Simulation summary

Task: estimate the PET-MAD-S 1.6 (machine-learned potential) result for In4GeP2S (I-42m).
Answer: c44 31.76 GPa, isotropic Poisson ratio (VRH) 0.322, polycrystalline longitudinal sound velocity 4.258 km/s, vt (polycrystal) 2.183 km/s and Debye temperature derived from elastic moduli 243.7 K

Q: What does LDA give for ZrSnTe4 (zirconium tin telluride) (P2/m) (remark: doubtful)?
A: The mean density of states in a window of roughly ±0.2 eV centred on EF is 0.475 states/eV per atom.

Task: estimate the r²SCAN result for calcite-type CdCO3 (external pressure of 4.5 GPa).
Answer: V/N 11.1 A^3/atom
Experiment gives CdCO3 (R-3c) at ambient pressure a volume of 11.39 Å³/atom (diffraction).

Q: What does BLYP give for TaCo2Al (Fm-3m)?
A: The E_f is -0.47 eV/atom.

Task: estimate the GGA-PBEsol result for Mg2In2I3BrCl2 (Fmmm).
Answer: vt (polycrystal) 1.879 km/s and Debye temperature derived from elastic moduli 199.1 K

Q: What does PBEsol+DMFT give for MgCr2SnO6 (magnesium chromium tin oxide) (R3) (keeping the MnCr2SnO6 lattice)?
A: The largest long-lived d-shell local moment in the paramagnetic state is 2.942 μ_B and the instantaneous d-shell moment (maximum over sites) is 3.074 μ_B.

Task: estimate the r2SCAN+D3(BJ) result for Cu3PS4 (Pmn21) (remark: without LO-TO splitting).
Answer: maximum zone-center phonon frequency (no LO-TO splitting) 508 cm⁻¹
In experiments on Cu3PS4 (Pmn21), the highest zone-centre phonon is 539 cm⁻¹ (298 K, A' mode, IR and Raman).

Task: estimate the LDA result for RbBaCO3F (P-6m2).
Answer: calculated band gap 3.96 eV

Task: estimate the LDA result for YAgCuIn intermetallic (F-43m).
Answer: E_f -0.38 eV/atom

Task: estimate the GGA-PBEsol result for Sc4SbTe4 (C2/m) (-1% [001] uniaxial strain).
Answer: mean density of states in a window of roughly ±0.2 eV centred on EF 0.322 states/eV per atom, strain-induced change in total energy 0.509 meV atom⁻¹ and uniaxial normal stress (compression negative) -0.633 GPa

Q: What does r²SCAN give for Ba2GeO4 (Ama2) (keeping the Sr2GeO4 lattice)?
A: The static relative permittivity is 10.6.

Q: What does HSE06 give for Hf2Co3Al intermetallic (R-3m)?
A: The c33 is 365.7 GPa, the c44 is 54.61 GPa, the isotropic Poisson ratio (VRH) is 0.288, the polycrystalline longitudinal sound velocity is 5.138 km/s, the vt (polycrystal) is 2.803 km/s and the Debye temperature derived from elastic moduli is 386.9 K.

Task: estimate the HISS result for PbMgC2O6 (R-3).
Answer: Debye temperature derived from elastic moduli 410.4 K

Q: What does GGA-PBEsol give for SnGe4 (tin germanide) (R3m) (external pressure of 3 GPa)?
A: The lowest zone-centre optic mode frequency (negative when imaginary) is 33.57 cm⁻¹.

Q: What does HSE06+D3(BJ) give for TaPtS3Se (P3m1)?
A: The mean density of states in a window of roughly ±0.2 eV centred on EF is 0.419 states/eV per atom.

Q: What does r²SCAN give for CsLi2BiBr6 (cesium lithium bismuth bromide) (R-3) (under biaxial strain of +0.5% in the (10-10) plane)?
A: The strain-induced change in total energy is 0.139 meV atom⁻¹ and the mean in-plane stress (negative in compression) is 0.118 GPa.

Q: What does LDA give for MgYPt2Si2 (magnesium yttrium platinum silicide) (P-3m1)?
A: The calculated band gap is 0.00 eV.

Q: What does v2-sregTM give for WAs2 (tungsten arsenide) (C2/m)?
A: The mean density of states in a window of roughly ±0.2 eV centred on EF is 0.382 states/eV per atom.

Task: estimate the PET-OMAD-S (machine-learned potential) result for In2Ga2AsSb3 (P-4m2).
Answer: c44 31.71 GPa, isotropic Poisson ratio (VRH) 0.286, empirically predicted hardness HV 3.591 GPa, polycrystalline longitudinal sound velocity 3.761 km/s, vt (polycrystal) 2.058 km/s and Debye temperature derived from elastic moduli 220.1 K

Task: estimate the r²SCAN result for CSi3 (Pmmn) (remark: without LO-TO splitting).
Answer: maximum zone-center phonon frequency (no LO-TO splitting) 793 cm⁻¹

Q: What does GGA-PBEsol give for Au3VSSe3 (R3m)?
A: The E_f is -0.24 eV/atom.

Task: estimate the GGA-PBEsol result for Ag2PbBr4 (silver lead bromide) (C2/m) (under biaxial strain of +1.5% in the (010) plane).
Answer: V/N 31.6 A^3/atom

Task: estimate the vdW-DF-cx result for InGaAsP (R3m) (remark: doubtful: it includes the strain energy of another functional's geometry).
Answer: mixing enthalpy with respect to R-3m InGaP2 and R-3m InGaAs2 19.21 meV atom⁻¹

Q: What does SevenNet-l3i5 (machine-learned potential) give for Ga4AlP2As3 (R3m) (under biaxial strain of +1.5% in the (0001) plane)?
A: The lowest zone-centre optic mode frequency (negative when imaginary) is 45.26 cm⁻¹.